A nanosheet of Se1 Te1 W1 (#58) (2 layers) was studied in HSE06@PBE, where its valence band maximum below the vacuum level equals 4.89 eV.
Within r2SCAN, the (110) surface of ThSiO4 (I41/amd) (12.6 Å film) is found to have a valence band maximum below the vacuum level of 7.29 eV.
Within PBE+D3(BJ), a nanosheet of ordered In0.5Ga0.5Se (#160) (3 layers) (remark: doubtful) is found to have a valence band maximum below the vacuum level of 5.63 eV.
Within rev-vdW-DF2, a nanosheet of Ag1 Cr1 P2 Se6 (#5) (2 layers) is found to have a valence band maximum below the vacuum level of 5.43 eV.
A (11-20)-oriented surface of Hg4 Se1 Te4 Zn1 (#160) (4.5 Å film) was studied in PBEsol, where its valence band maximum below the vacuum level equals 5.14 eV.
A (10-11)-oriented surface of Bi2 Ge1 Se2 Te2 (#166) (3.6 Å film) was studied in optB88-vdW, where its valence band maximum below the vacuum level equals 4.67 eV.
Within WC, a (001)-oriented surface of anosovite-type Ta3N5 (10.2 Å film) is found to have a valence band maximum below the vacuum level of 4.60 eV. Experiment gives Ta3N5 (orthorhombic, Cmcm) an ionisation energy of 6.2 eV (nanostructure, UPS).
Within r2SCAN, a (100)-oriented surface of PbFCl-type ZrOS (10.7 Å film) is found to have a valence band maximum below the vacuum level of 6.17 eV.
A nanosheet of Bi2 S3 Sb2 Te3 (#12) (1 layer) was studied in revTPSS, where its valence band maximum below the vacuum level equals 5.48 eV.
Within PBE+D3(BJ), a nanosheet of O4 Pb1 Sn3 (#38) (1 layer) (remark: doubtful) is found to have a valence band maximum below the vacuum level of 4.58 eV.
A (11-20)-oriented surface of Br1 Cl1 Cu1 Li1 (#156) (7.8 Å film) was studied in PBE, where its valence band maximum below the vacuum level equals 5.26 eV.
A (100)-oriented surface of ordered In0.2Al0.8Sb (#44) (6.7 Å film) was studied in vdW-DF-cx, where its valence band maximum below the vacuum level equals 4.81 eV.
Within LDA, a (001)-oriented surface of cubic CsO4Cl (8.1 Å film) is found to have a valence band maximum below the vacuum level of 7.33 eV.
Within PBE+D3(BJ), a sheet of 4H-CdI2 (P63mc) (3 layers) is found to have a valence band maximum below the vacuum level of 6.23 eV.
A nanosheet of O1 Tl2 (#166) (2 layers) was studied in rev-vdW-DF2, where its valence band maximum below the vacuum level equals 4.94 eV.
Within HSE06@PBE, a sheet of Sb4S3Te3 is found to have a valence band maximum below the vacuum level of 5.54 eV.
Within HSE06@PBE, a nanosheet of Hf1 S3 (#11) (2 layers) is found to have a valence band maximum below the vacuum level of 6.45 eV.
A (001)-oriented surface of ordered Ge0.5Si0.5O2 (#14) (4.7 Å film) was studied in PBE+D3(BJ), where its valence band maximum below the vacuum level equals 8.01 eV.
Within PBEsol, a (0001)-oriented surface of beta-Si3N4 (5.9 Å film) is found to have a valence band maximum below the vacuum level of 6.00 eV.
A (11-20)-oriented surface of Ge1 S1 Sn1 Te1 (#160) (8.3 Å film) was studied in LDA, where its valence band maximum below the vacuum level equals 5.04 eV.
A (11-20)-oriented surface of Al1 As1 B2 P2 (#156) (7.0 Å film) was studied in HSE06, where its valence band maximum below the vacuum level equals 5.89 eV.
Within HSE06, a (11-20)-oriented surface of ordered ZnS0.75Se0.25 (#156) (3.8 Å film) is found to have a valence band maximum below the vacuum level of 6.91 eV.
A nanosheet of Cl1 Re3 Se4 (#2) (2 layers) was studied in PBE+D3(BJ), where its valence band maximum below the vacuum level equals 6.26 eV.
A nanosheet of Br6 Sn1 Zn1 (#146) (3 layers) was studied in HSE06@PBE (remark: doubtful), where its valence band maximum below the vacuum level equals 7.92 eV.
A (010)-oriented surface of Rh2O3(II)-type Al2O3 (9.6 Å film) was studied in r2SCAN, where its valence band maximum below the vacuum level equals 6.66 eV.
The (001) surface of rock-salt PbS (Fm-3m) (14.6 Å film) was studied in LDA, where its valence band maximum below the vacuum level equals 4.42 eV. In experiments on PbS (Fm-3m), the ionisation energy is 5 eV (photoemission threshold).
A sheet of WMoSeTe3 (Pm) (3 layers) was studied in LDA (remark: doubtful), where its valence band maximum below the vacuum level equals 5.27 eV.
Within HSE06@PBE, a sheet of Bi2InSbTe6 (remark: doubtful) is found to have a valence band maximum below the vacuum level of 5.54 eV.
A (11-20)-oriented surface of Si5 Sn1 (#156) (7.9 Å film, hydrogen-capped) was studied in LDA, where its valence band maximum below the vacuum level equals 4.82 eV.
A sheet of r-BN (R3m) (3 layers) was studied in vdW-DF-C09 (remark: doubtful), where its valence band maximum below the vacuum level equals 5.64 eV.
Within RPBE, a (100)-oriented surface of As3 Ga2 In1 (#119) (10.4 Å film) is found to have a valence band maximum below the vacuum level of 4.65 eV.
Within vdW-DF-cx, a sheet of Sn2S3Se (Pm) (1 layer) (remark: doubtful) is found to have a valence band maximum below the vacuum level of 6.40 eV.